Calculated properties

Within r2SCAN+rVV10, Pd5Cu4Rb6S12 (C2/m, #12) is found to have a theoretical energy gap of 0.34 eV.
AuGeNbO5 (P3, #143) was studied in r2SCAN meta-GGA, where its theoretical Eg (direct) equals 0.80 eV.
Rb12GaGe4NbS18 (Cm, #8) was studied in r2SCAN+rVV10, where its G equals 8 GPa and its modulus of elasticity in tension equals 20 GPa.
Pt2SeO5 (P-1, #2) was studied in r2SCAN+rVV10, where its theoretical energy gap equals 1.50 eV.
Ga2La2BaAs4 (P21/c, #14) was studied in r2SCAN meta-GGA, where its heat of formation equals -1.23 eV/atom.
SnSi2O5 (Pna21, #33) was studied in r2SCAN+rVV10, where its mass per unit volume equals 3.81 g/cm3, its formation energy ΔEcp relative to the most competing phases equals 56 meV atom⁻¹ and its cohesive energy per atom equals 6.02 eV/atom.
As measured, CuTe (Pmmn) has a formation enthalpy of -23.19 kJ/mol, or -0.1202 eV/atom (powder, 298 K, high-speed emf). cupric telluride (C2/m, #12) (nonmagnetic calculation) was studied in r2SCAN+rVV10, where its heat of formation equals -0.07 eV/atom.
As measured, Pd (Fm-3m) has a volume of 14.71 Å³/atom (diffraction). Within the learned potential PET-MAD, at its own relaxed structure and not DFT's, palladium (Pbcm, #57) is found to have a volume after relaxation with a machine learning potential of 15.15 Å³/atom, a ML-potential energy of formation for structures optimised with the same potential of 0.061 eV/atom and a MLIP energy above competing phases (MLIP-relaxed structures) of 61 meV atom⁻¹.
Within r2SCAN meta-GGA, AuNaF2 (R-3m, #166) is found to have a formation energy ΔEcp relative to the most competing phases of 51 meV atom⁻¹.
MoZrAlS5 (I-4m2, #119) was studied in r2SCAN+rVV10 (remark: the magnetic order is undecided), where its highest magnetic moment on any atom equals 0.15 Bohr magnetons, its Js equals 0.01 T, its Fermi-level spin polarization magnitude equals 50 % and its lowest energy among non-FM spin configurations, referenced to FM equals 0.0 meV per magnetic atom.
TiNi2Si2Bi (P63/mmc, #194) was studied in r2SCAN meta-GGA, where its heat of formation equals -0.29 eV/atom.
Mn4TaSc (F-43m, #216) was studied in DFT-LDA (remark: the magnetic order is undecided), where its highest magnetic moment on any atom equals 0.49 Bohr magnetons, its Js equals 0.29 T, its Fermi-level spin polarization magnitude equals 20 % and its lowest energy among non-FM spin configurations, referenced to FM equals 4 meV per magnetic atom.
RuNiAs (P4/nmm, #129) was studied in a learned potential, on a structure that the potential relaxed and DFT didn't, where its volume after relaxation with a machine-learning interatomic potential instead of DFT equals 12.94 Å³/atom, its energy of formation ΔEf from a machine-learned interatomic potential at the geometry optimized with that potential rather than DFT equals -0.200 eV/atom and its MLIP energy above competing phases (MLIP-relaxed structure, no DFT relaxation) equals 89 meV atom⁻¹.
Within r2SCAN meta-GGA, Al2NbTi2 (Imm2, #44) (remark: the magnetic order is undecided) is found to have a highest magnetic moment on any atom of 0.48 Bohr magnetons, a Js of 0.08 T, a Fermi-level spin polarization magnitude of 16 % and a lowest energy among non-FM spin configurations, referenced to FM of 2 meV per magnetic atom.
A (100) slab of Al5In4Be4LiSi6N20 (Pc, #7) was studied in r2SCAN meta-GGA (remark: may be polar), where its surface energy σ equals 2.37 J m-2.
Within r2SCAN meta-GGA, TiGeRuO6 (Cmm2) is found to have a highest magnetic moment on any atom of 1.04 Bohr magnetons.
Within r2SCAN+rVV10, Ni2NbAs3 (Pmc21, #26) is found to have a mass per unit volume of 8.10 g/cm3, a formation energy ΔEcp relative to the most competing phases of 28 meV atom⁻¹, a cohesive energy per atom of 4.75 eV/atom and a D(EF) of 0.38 per eV per atom.
Y4O5 (P-3m1) was studied in r2SCAN meta-GGA (remark: the magnetic order is undecided), where its highest magnetic moment on any atom equals 0.37 Bohr magnetons, its Js equals 0.03 T, its Fermi-level spin polarization magnitude equals 5 % and its lowest energy among non-FM spin configurations, referenced to FM equals 0.0 meV per magnetic atom.
Within r2SCAN meta-GGA, Mn3Zr2Hf2 (P6/mmm, #191) is found to have a heat of formation of -0.06 eV/atom.
Within r2SCAN meta-GGA, Pt3W (I4/mmm, #139) is found to have a mass per unit volume of 21.02 g/cm3, a formation energy ΔEcp relative to the most competing phases of 54 meV atom⁻¹, a cohesive energy per atom of 6.50 eV/atom and a D(EF) of 0.67 per eV per atom.
In the lab, MnTe (zincblende, F-43m) shows a band gap of 3.2 eV (film, metastable, MBE-grown). Within HSE06 hybrid DFT, MnTe (F-43m) is found to have a theoretical Eg (direct) of 2.83 eV.
Mo2Ru2Sc2CdCaBa8O24 (Pmm2, #25) was studied in r2SCAN+U+rVV10, where its compression modulus equals 147 GPa.
Experimentally, Ti2O3 (R-3c) has a shear modulus of 94.5 GPa. Within r2SCAN+U, Ti2O3 (Cc) is found to have a G of 78 GPa and a modulus of elasticity in tension of 195 GPa.
Within r2SCAN+U, NiFeO4H2 (Cc, #9) is found to have a mass per unit volume of 4.73 g/cm3 and a formation energy ΔEcp relative to the most competing phases of 42 meV atom⁻¹.